C2H8N4O4S2 (P-1): theory against experiment

### Volume
| source | value | notes |
|---|---|---|
| measured | 10.07 Å³/atom | 295 K, diffraction |
| r2SCAN+rVV10 | 9.45 Å³/atom | calculated |